Calculated properties

Crystal; Symmetry; System; Method; Remark; Magnetization M [Bohr magnetons per atom]; observed
Sn₃Co₆Ti₂Zr; Immm; -; r2SCAN; -; 0.50; -
Ni2InF8; C2/m; on the lattice of Pd2InF8; r2SCAN+rVV10; -; 0.45; -
NiRu₃Mo₂; P-6m2; shear strain of +4.5% between the [11-20] and [1-100] directions; HSE06; -; 0.17; -
Mn₂HgCd₃Te₆; P3m1; keeping the Cd₃HgZn₂Te₆ lattice; HSE06; -; 0.83; -
Mn₅Cd₂Te₇; R3m; keeping the Cd₂Zn₅Te₇ lattice; PBEsol; -; 1.72; -
Li3UO4; I4/mmm; -; r2SCAN; -; 0.12; -
CoMoCr₂; Fm-3m; -; SCAN+rVV10; doubtful; 0.84; -
manganese aluminum boride MAB phase; -; under uniaxial strain of -1% in the [100] direction; PBEsol; -; 0.14; -
CdGdPtGe2; F222; -; HSE06; -; 1.42; -
PtCo₄; Immm; -; PBEsol; -; 1.41; -
gamma′-trinickel aluminide; Pm-3m; -; r2SCAN+rVV10; -; 0.22; saturation moment per atom 0.0575 μB (L12)
antiperovskite InCo₃N; -; -; LDA; -; 0.41; -
Zn₃V; P6₃/mmc; -; HSEsol; -; 0.35; -
B2 CoFe; Pm-3m; -3% biaxial strain in the (111) plane, other dimensions held; PBEsol; -; 2.20; unstrained CoFe (CuZn type, Pm-3m): saturation moment per atom 2.35 μB (0 K, ordered state)
CoAs2O6; P-31m; -; HSE06; not the ground state; 0.33; -
Ir₆CoFe₂; P-31m; ε_biax = +4.5% in the (0001) plane, all other strains zero; PBEsol; -; 0.81; -
InVSbF₆; P3; -; N12-SX; -; 0.33; -
FeScO₃; Amm2; -; LAK; not the ground state; 1.00; -
Fe6Ni3Si2Ge; Imm2; -; r2SCAN; -; 1.36; -
B2 MnNi; -; under uniaxial strain of +3% in the [111] direction; LDA; -; 2.16; -
MnCo2Sn; Fm-3m; -1.5% uniaxial strain along [110]; LDA; -; 1.25; unstrained MnCo2Sn (Fm-3m): saturation moment per atom 1.225 μB (polycrystal, 4.2 K, magnetisation at 70 kOe)
CdV₂Cl₆; C2/m; -; PBEsol; not the ground state; 0.67; -
Cu₂PdFe; P4mm; under uniaxial strain of -1% in the [100] direction; MGGAC; -; 0.83; -
CuPd₂Fe; P4/mmm; +1.5% uniaxial deformation along [001], cell otherwise fixed; optPBE-vdW; -; 0.88; -